In experiments on GeS (Pnma), the smallest direct gap is 1.6 eV (single crystal, room-temperature absorption). According to r2SCAN+D3(BJ), GeS (space group Pmma, No. 51) (remark: doubtful: the gap is so narrow that the bands may be crossed or inverted) has a computed smallest direct gap of 0.323 eV. According to r2SCAN, PdNiGe (space group P4/nmm, No. 129) has an energy of formation of -0.4 eV/atom. At the MS2 level, ScCr$_4$C$_4$ (space group I4/m, No. 87) (at 4 GPa) shows a density of states within about 0.2 eV of the Fermi level of 0.741 states/eV per atom. According to PBEsol, Hf$_3$TiO$_8$ (space group P$\bar{4}$m2, No. 115) has an energy of formation of -3.5 eV/atom. According to rev-vdW-DF2, Ge$_3$Bi$_2$Se$_6$ (space group R3m, No. 160) has an energy of formation of -0.3 eV/atom. At the WC level, RuGe$_4$ (space group P3$_1$21, No. 152) shows a density of states within about 0.4 eV of the Fermi level of 0.430 states/eV per atom. As measured, CO2 (solid, Pa-3) has a density of 1.54 g/cm³ (194.7 K, initial density of shock-experiment sample). At the HSE06+D3 level, CO$_2$ (space group Pbcn, No. 60) shows a density of 1.541 g/cm³, a mean distance to the nearest neighbour of 1.162 Å, a lattice constant a of 4.897 Å, a lattice constant b of 6.466 Å, a lattice constant c of 5.989 Å and a shortest distance from C to another atom of 1.162 Å. At the r2SCAN level, Mg$_4$GaSn$_5$ (space group P4/mmm, No. 123) (+2% uniaxial strain along [110]) shows a mean transverse strain of -0.807 %. According to PBEsol, Fe6GaIn (space group P4/mmm) has a bulk modulus of 182 GPa. At the r2SCAN level, YInHf$_2$O$_7$ (space group Imma, No. 74) (remark: doubtful: two programs disagree under PBEsol) shows a mean distance to the nearest neighbour of 2.103 Å and a mean distance from the Hf site to its 6 nearest neighbours of 2.062 Å. According to r2SCAN, MoCo$_2$NiSi$_5$ (space group Cm, No. 8) has a density of states within about 0.2 eV of the Fermi level of 0.089 states/eV per atom. At the PBEsol level, NaGaBi (space group C2/m) shows an energy of formation of -0.2 eV/atom. According to PBEsol, CdSn$_4$S$_2$Te$_3$ (space group I4/mmm, No. 139) (on the lattice of PbSn4S2Te3) has a computed band gap of 0.0 eV. According to r2SCAN, ZrSe$_2$O$_6$ (space group P$\bar{3}$m1, No. 164) (+3% biaxial strain in the (0001) plane, other dimensions held) has a computed band gap of 4.3 eV. According to PBEsol, PtGe$_4$ (space group P3$_1$21, No. 152) has a density of states within about 0.4 eV of the Fermi level of 0.270 states/eV per atom, a shear modulus (Hill average) of 54.42 GPa, a Young's modulus (Hill average) of 139.2 GPa, an elastic constant C11 of 174.0 GPa, an elastic constant C12 of 76.10 GPa and an elastic constant C13 of 65.66 GPa. At the r2SCAN level, vacancy-ordered double perovskite Cs2TeBr6 (space group Fm-3m) (+1.5% uniaxial strain along [001], other dimensions held) (remark: doubtful) shows a hole mass (harmonic mean over directions) of 1.699 m_e. According to HSE06, Ag$_5$PdAl (space group P1, No. 1) (at 16 GPa) has a density of states within about 0.2 eV of the Fermi level of 0.211 states/eV per atom. According to r2SCAN, Fe$_3$CoSi$_4$ (space group R3, No. 146) (remark: doubtful) has an energy of formation of -0.3 eV/atom. At the r2SCAN level, CsRbIrCl$_4$Br$_2$ (space group I$\bar{4}$m2, No. 119) (+3.6% biaxial strain in the (001) plane) shows a density of states within about 0.2 eV of the Fermi level of 0.566 states/eV per atom, a spin polarisation near the Fermi level of -96.17 %, a largest spin moment on one atom of 0.560 μB, an energy relative to the unstrained cell of 3.595 meV/atom and a mean in-plane stress, positive in tension of 0.549 GPa. According to MACE-MPA-0 (machine-learned potential), RuPt2AgAl4 (space group Pmmm) has a lowest optical phonon at the zone centre (negative if imaginary) of 30.11 cm⁻¹. At the SevenNet-0 (machine-learned potential) level, TiPtNiCd (space group I$\bar{4}$m2, No. 119) (remark: doubtful: it relaxed to a cell whose proportions differ from the given one's by over 8%) shows a shear modulus (Hill average) of 18.82 GPa, a Young's modulus (Hill average) of 54.10 GPa, an elastic constant C11 of 163.9 GPa, an elastic constant C12 of 120.3 GPa, an elastic constant C13 of 147.7 GPa and an elastic constant C33 of 169.5 GPa. According to r2SCAN+D3(BJ), C$_4$H$_{12}$Br$_4$FeAs (space group F$\bar{4}$3m, No. 216) has an energy of formation of -0.4 eV/atom. According to PBEsol+DMFT, Fe$_2$Pd$_3$Ni$_3$ (space group Pm, No. 6) (-0.75% biaxial strain in the (001) plane) has a largest lasting moment of a d shell in the paramagnet of 2.484 μB and a largest instantaneous moment of a d shell of 2.746 μB. According to r2SCAN, WPtS$_3$Se (space group Pm, No. 6) has a reflectance at 589 nm of 37.70 %, a refractive index at 589 nm of 2.741, an extinction coefficient at 589 nm of 1.898, a refractive index at 193 nm of 1.904 and an extinction coefficient at 193 nm of 1.762.